First-principles data

With PBE, we obtain for PbHfS3 in Pnma (-1% uniaxial strain along [010]) a cell volume per atom of 24.9 Å³/atom. In experiments on unstrained PbHfS3 (Pnma), the volume is 23.40 Å³/atom (diffraction).
Calculations on a nanosheet of GeSSe (biaxial strain ε$_∥$ = +1.5%) with PET-OMat-S (machine-learned potential) yield a minimum optical phonon frequency ω$_{min}$ at the Γ point (imaginary modes negative) of 127.8 1/cm.
With PBE, we obtain for orthorhombic SiGeO$_4$ in Pmn2$_1$, #31 an E$_{form}$ of -2.09 eV/atom.
Calculations on Na2H4NiSe2O10 in P-1 (+2% biaxial strain in the (100) plane) with PBE (remark: doubtful: the differences between the cells may be largely numerical noise or rounding) yield an electron effective mass of 4.67 mₑ.
With HSE06, we obtain for CuGaCl4 in Cmmm a calculated lowest direct band-gap energy E$_{dir}$ of 1.462 eV.
With SevenNet-l3i5 (machine-learned potential), we obtain for hexagonal Sn$_3$Ge$_3$N$_8$ in P$\bar{6}$, #174 (remark: without LO-TO splitting) a highest phonon wavenumber at q = 0 (without LO–TO splitting) of 798 1/cm.
With r2SCAN+rVV10, we obtain for trigonal AlGa$_2$As$_3$ in P3m1, #156 a cell volume per atom of 22.6 Å³/atom.
Calculations on monoclinic GeSi$_5$N$_8$ in Pm, #6 (-0.75% (100) biaxial strain) with PBE yield a calculated lowest direct band-gap energy E$_{dir}$ of 4.406 eV.